[PET-OMat-S (machine-learned potential)] AlB4N4P (R3m, No. 160), sheared by +2.4% between the [11-20] and [1-100] axes: lowest Γ-point phonon frequency excluding acoustic modes (imaginary reported as negative) = 151.6 cm^-1
[PET-OMAD-S (machine-learned potential)] SrCa2Se3 (P-3m1, No. 164) (remark: without LO-TO splitting): highest-frequency Γ mode without LO–TO splitting = 247 cm^-1
[r²SCAN+D3(BJ)] zirconium(IV) selenide (R-3m, No. 166), +1.5% (0001) biaxial strain: strain energy per atom = 4.691 meV per atom, average in-plane stress (σxx + σyy)/2 (tensile > 0) = 1.906 GPa
[GGA-PBEsol] In2SbBi (I-42d, No. 122): average volume per atom = 36 Å³/atom
[r²SCAN+rVV10] GeBi2SeTe3 (R3m), +3.6% biaxial strain in the (11-20) plane, other dimensions held (remark: without LO-TO splitting): highest-frequency Γ mode without LO–TO splitting = 176 cm^-1
[GGA-PBEsol] aluminium thiophosphate (I-4, No. 82): ΔHf = -0.6 eV/atom
[LDA+SOC] ThOsH6 (R-3m, No. 166): computed Eg (direct) = 2.307 eV
[PET-OMat-S (machine-learned potential)] MoNi2Al3 (P4/mmm) (remark: without LO-TO splitting): highest-frequency Γ mode without LO–TO splitting = 359 cm^-1
[LDA] TiPtO4 (I4_1md, No. 109): direction-averaged hole mass mh (harmonic mean) = 1.368 mₑ
[LDA (VWN)] Li2Ga (Cmcm, No. 63): DOS within ~0.2 eV of EF = 0.237 states/eV per atom
[r²SCAN] CaSrNF (R3m, No. 160): computed band gap Eg = 2.0 eV
[GGA-PBEsol] CsInI2 (C2/c, No. 15): average high-frequency dielectric constant = 4.269, long-wavelength index of refraction (isotropic average) = 2.066
[GGA-PBEsol] CuAu-ordered GaAlN2: average volume per atom = 11 Å³/atom
[SOGGA] InGa2AlAs4 (Pmm2, No. 25), +2.4% (100) biaxial strain, out-of-plane dimension fixed: strain energy per atom = 13.07 meV per atom, average in-plane stress (σxx + σyy)/2 (tensile > 0) = 3.573 GPa
[HSE] CaTiF5 (C2/c, No. 15): average volume per atom = 15 Å³/atom [experimental value: volume = 14.94 Å³/atom (293 K, diffraction)]
[SOGGA] Tl2ZrF6 (P-3m1, No. 164), 2.5 GPa: average volume per atom = 16 Å³/atom